Computed values

Within DFT (r2SCAN), Ca<sub>2</sub>P<sub>2</sub>Se<sub>6</sub> (space group P2<sub>1</sub>/c) is found to have a volume of 25.3 Å³/atom. As measured, it has a volume of 24.90 Å³/atom (diffraction). K<sub>2</sub>LiAlP<sub>2</sub> (space group Ibam) was studied in G₀W₀@r2SCAN, where its computed band gap by G0W0 equals 3.23 eV. Within the study of doping limits (r2SCAN, against HSE06's band edges), InGa<sub>2</sub>AlO<sub>6</sub> (space group C2/c) is found to have a n-type doping limit below the conduction-band bottom of -0.71 eV. The (30-31) surface plane of LaSm<sub>3</sub> (space group P6<sub>3</sub>/mmc) was studied in DFT (r2SCAN), where its work function equals 2.98 eV. Within DFT (r2SCAN), Zr<sub>6</sub>F (space group R-3) (without spin polarization) is found to have a density of 6.44 g/cm³, a cohesive energy of 5.61 eV/atom and a states at Fermi level of 1.085 per eV per atom. Ti<sub>Cu</sub> in Cu<sub>2</sub>GeTeS<sub>2</sub> (space group Imm2) was studied in the study of a defect (r2SCAN, along one configuration coordinate), where its width of the defect's emission band at half its height, at 300 K equals 0.36 eV and its defect's Huang-Rhys factor equals 25.2. InPt₂Dy (space group P6₃/mmc, hexagonal) was studied in DFT (PBEsol), where its shear modulus equals 42 GPa and its Young's modulus equals 115 GPa. Neutral V<sub>Sn</sub> in InSnO<sub>2</sub> (space group R-3m) was studied in DFT (r2SCAN), where its change of the net moment by a vacancy equals 0.00 μB. Within r2SCAN+rVV10, Ba<sub>2</sub>CuO<sub>3</sub> (space group Immm) is found to have a computed least direct gap of 1.02 eV. In<sub>31</sub>SbSe<sub>32</sub>S<sub>16</sub> (space group Cm) was studied in HSEsol, where its formation energy equals -0.58 eV/atom. Within DFT (PBEsol), the (110) surface plane of bcc V is found to have a work function of 4.86 eV. Experimentally, V (Im-3m) has a work function of 4.45 eV (polycrystal, preferred literature value). MgCd<sub>8</sub>Zn<sub>7</sub>Te<sub>12</sub>Se<sub>4</sub> (space group P1) was studied in HSEsol, where its magnetic moment equals 0.00 μB/atom. Within r2SCAN+rVV10, SmNiSb<sub>2</sub> (space group P4/nmm) is found to have an elongation of the equilibrium shape of 1, a flatness of the equilibrium shape of 1.09, a share of the equilibrium shape on its main form of face of 35 %, a mean surface energy of the equilibrium shape of 1.06 J/m², a formation energy of a 5 nm particle of -0.630 eV per atom and a sphericity of the equilibrium shape of 0.96. Hf<sub>4</sub>NbN<sub>5</sub> (space group I4/m) was studied in DFT (PBEsol), where its shear modulus equals 168 GPa and its Young's modulus equals 423 GPa. FePdSb6 (space group Pn-3) was studied in r2SCAN+rVV10, where its density equals 7.61 g/cm³, its energy above competing phases equals -18 meV/atom, its cohesive energy equals 3.42 eV/atom and its states at Fermi level equals 0.00 per eV per atom. Within DFT (r2SCAN), the (10-12) surface plane of CaYCuAs<sub>2</sub> (space group P6<sub>3</sub>mc) is found to have a surface energy of 1.13 J/m2. Within r2SCAN+rVV10, 2H-SnS<sub>2</sub> (space group P-3m1) is found to have a density of 4.39 g/cm³, an energy above competing phases of -86 meV/atom and a cohesive energy of 3.73 eV/atom. In the lab, it shows a density of 4.49 g/cm³ and a cohesive energy of 3.49 eV per atom (heats of formation). Sc<sub>3</sub>ZrO (space group Cm) was studied in r2SCAN+rVV10, where its elongation of the equilibrium shape equals 1.05, its flatness of the equilibrium shape equals 1.01, its mean surface energy of the equilibrium shape equals 1.565 J/m², its formation energy of a 5 nm particle equals -1.046 eV per atom and its sphericity of the equilibrium shape equals 0.94. The (001) surface plane of CsNaSe (space group P4/nmm) was studied in DFT (r2SCAN), where its surface energy equals 0.14 J/m2. The (20-23) surface plane of alpha-Zr (space group P6<sub>3</sub>/mmc) was studied in DFT (r2SCAN), where its surface energy equals 1.80 J/m2. In experiments on Zr (α (hcp), P63/mmc), the mean surface energy is 1.9 J/m². Within PET-MAD, La<sub>2</sub>MgSi<sub>2</sub> (space group P4/mbm) (temperature: 1200) is found to have a difference between the largest and the smallest expansion along the cell's axes, from 300 K to 1200 K, in dynamics under a universal potential of 12.6 10⁻⁶/K. Ca<sub>2</sub>Bi<sub>2</sub>Se<sub>5</sub> (space group P-3m1) was studied in hybrid DFT (HSE06), where its formation energy equals -1.19 eV/atom. Ca(OH)2 (space group P21/c) was studied in DFT (r2SCAN), where its computed least direct gap equals 5.17 eV. The (100) surface plane of FeSi-type ZrSb was studied in the study of adsorption in BEEF-vdW (on RPBE's structures), where its spread of the adsorption energy of O over BEEF-vdW's ensemble equals 0.26 eV. BaTiO3 (space group Amm2) was studied in DFT (r2SCAN), where its volume equals 13.0 Å³/atom. Experiment gives it a volume of 12.85 Å³/atom (diffraction). Within DFT (r2SCAN), Y4Ga12Al (space group Im-3m) is found to have a volume of 19.1 Å³/atom. monoclinic Na<sub>3</sub>YCl<sub>6</sub> (space group P2<sub>1</sub>/c) was studied in r2SCAN+rVV10, where its magnetic moment equals 0.00 μB/atom. monazite-type BiPO<sub>4</sub> (space group P2<sub>1</sub>/c) was studied in r2SCAN+rVV10, where its volume equals 12.2 Å³/atom. In the lab, BiPO4 (P21/m) shows a volume of 13.44 Å³/atom (diffraction). Within DFT (r2SCAN), the (221) surface of PdSi15B8P8 (space group C2) is found to have a surface energy of 1.50 J/m2. The (210) surface plane of Zn(NO<sub>3</sub>)<sub>2</sub> (space group Pa-3) was studied in DFT (r2SCAN), where its surface energy equals 0.29 J/m2. Cl<sub>S</sub> in BaB<sub>2</sub>S<sub>4</sub> (space group Cc) was studied in the study of a defect in HSE06 (with r2SCAN+rVV10's lattice and size correction), where its defect's acceptor level by HSE06, above the valence-band top equals 3.61 eV, its defect's deepest level by HSE06, from the nearer band edge equals 0.64 eV and its dopant donor level below the conduction-band bottom, by HSE06 equals 0.64 eV. W3Si4 (space group I4/mmm) was studied in DFT (r2SCAN), where its volume equals 13.7 Å³/atom.